crystal, symmetry, system, theory, result, expt.
Au3Pd2In, No. 187, -, HSEsol, average DOS within approximately ±0.2 eV of the Fermi level 0.271 states/eV per atom, -
SrPdSb, P-6m2, "+3% uniaxial strain along [1-100], other dimensions held", HSE06, average DOS within approximately ±0.2 eV of the Fermi level 0.479 states/eV per atom; mean Fermi velocity ⟨vF⟩ 6.216 10⁵ m/s; uniaxial stress (tension positive) 2.777 GPa, -
NbC, No. 38, -, r²SCAN, cell volume per atom 11.6 Å^3/atom, NbC (Fm-3m): volume = 11.16 Å³/atom (diffraction)
BaIn2, No. 194, -, r²SCAN, calculated E_gap 0.00 eV, -